Computed values

* HfS2, two-dimensional (2D) nanosheet, both in-plane lattice constants changed by +2.25%: GGA-PBEsol (remark: without LO-TO splitting) highest zone-center phonon 311 cm⁻¹
* CoPt (Pm-3m): GGA-PBE density of states within about 0.2 eV of the Fermi level 1.626 states/eV per atom, mean Fermi velocity 2.424 10⁵ m/s, spin polarisation near the Fermi level -82.56 %, largest spin moment on one atom 1.926 μB; vs measured: CoPt (P4/mmm): ordered moment 1.7 μB (powder, for Co, neutron diffraction)
* RbYOSe (Pmm2), on the lattice of RbYOS: GGA-PBEsol (remark: without LO-TO splitting) highest zone-center phonon 432 cm⁻¹
* ZrSi5N8 (F-43m): HSE06@PBE theoretical smallest direct gap 4.787 eV
* TaNbS5 (Cmcm): r2SCAN+rVV10 theoretical band gap 0.00 eV
* Ge4S3Se5 (C2), -1% biaxial strain in the (001) plane: GGA-PBE theoretical band gap 1.80 eV
* TiTaRu2 (P4/mmm), on the lattice of TiWRu2: GGA-PBEsol density of states within about 0.2 eV of the Fermi level 0.769 states/eV per atom, mean Fermi velocity 4.191 10⁵ m/s
* zinc blende AlN: HSE theoretical band gap 4.59 eV; vs measured: band gap 5.34 eV (zinc blende, indirect)
* MgGeO3 (P4mm): PBE+D3(BJ) lowest optical phonon at the zone centre (negative if imaginary) -64.43 cm⁻¹, mean electronic relative permittivity 3.724, long-wavelength refractive index (mean over directions) 1.930, birefringence (extraordinary less ordinary index) -0.060; vs measured: MgGeO3 (phase not stated): refractive index 1.755 (at 589 nm, middle principal value)
* ScNbGe4 (I422): revTPSS density of states within about 0.2 eV of the Fermi level 0.386 states/eV per atom
* ZrS2 (P-3m1): GGA-PBEsol mean electronic relative permittivity 10.55; vs measured: electronic permittivity 9.23 (in the basal plane, infrared reflectivity)
* Mg5Cd2O7 (I4/mmm): GGA-PBE electron effective mass 0.26 electron masses
* W3MoO12 (P4), (100)-plane biaxial strain: -3.6%: HSE06@PBE theoretical smallest direct gap 2.386 eV
* CaZnAsF (P-6m2), at p = 6 GPa: GGA-PBEsol density 3.755 g/cm³, mean distance to the nearest neighbour 2.207 Å, mean distance from the Ca site to its 5 nearest neighbours 2.546 Å
* Mg2LaCo9 (R-3m): PET-OMat-S (machine-learned potential) formation energy -0.02 eV per atom
* SrZnOsO4 (I4mm), at p = 6 GPa: GGA-PBE density of states within about 0.2 eV of the Fermi level 0.418 states/eV per atom
* InSbS3 (R3m): LDA volume 22.2 Å³ per atom
* BaS (P63/mmc), started as wurtzite: RPBE (remark: doubtful: it includes the strain energy of another functional's geometry) energy relative to the rocksalt structure 62.41 meV/atom
* SiC (P-6m2): r²SCAN volume 9.0 Å³ per atom; vs measured: SiC (R3m): volume 10.33 Å³/atom (diffraction)
* SnO, two-dimensional (2D) nanosheet: GGA-PBE electron affinity 2.40 eV
* Ga4Al4N7As (Pm), at p = 4.5 GPa: PBE+D3 density of states within about 0.4 eV of the Fermi level 0.054 states/eV per atom
* ScIn3O6 (P-3m1): AM05 electron effective mass 0.23 electron masses
* WMo2 (P-3m1), (0001)-plane biaxial strain: +1%, cell clamped out of plane: GGA-PBEsol lowest optical phonon at the zone centre (negative if imaginary) 172.5 cm⁻¹
* NbTi3Si4 (Pmmm), (001)-plane biaxial strain: +1.5%: PET-OMat-S (machine-learned potential) volume 15.3 Å³ per atom
* WMo3S5Se3 (Pm), +2% uniaxial strain along [010]: PBE+D3(BJ) volume 18.5 Å³ per atom
* WMo2N3 (C2/m), C2/m ordered phase, 50% dissimilar pairs: PET-OMAD-S (machine-learned potential) volume 9.8 Å³ per atom
* AgCoCuBi (P3m1): RPBE magnetic moment 0.24 μB per atom
* HfMoN2 (P-6m2), (10-10)-plane biaxial strain: +1.6%: LDA theoretical band gap 0.00 eV
* Ga2S2Te (I41md), (001)-plane biaxial strain: +2.4%: LDA theoretical smallest direct gap 2.002 eV
* Ga5AlN6 (P3m1), uniaxial [11-20] strain of +1%: GGA-PBEsol hole mass (harmonic mean over directions) 0.516 m_e, energy relative to the unstrained cell 1.008 meV/atom, uniaxial stress, positive in tension 2.926 GPa
* cubic SrTiO3 (Pm-3m): rigid-ion Morse (force field) shear modulus (Hill average) 96.32 GPa, Young's modulus (Hill average) 242.8 GPa, elastic constant C11 255.1 GPa, elastic constant C12 125.9 GPa, elastic constant C44 125.9 GPa, Poisson's ratio (Hill average) 0.261; vs measured: shear modulus 117 GPa (perovskite, isotropic aggregate value), Young's modulus 285 GPa, C11 311.6 GPa (cubic perovskite, single crystal, 295 K, resonant ultrasound spectroscopy), C12 104 GPa (cubic perovskite, resonant ultrasound spectroscopy), C44 123.6 GPa (cubic, single crystal), Poisson's ratio 0.24
* AgIn3As2Se2 (P-4m2): r²SCAN volume 28.2 Å³ per atom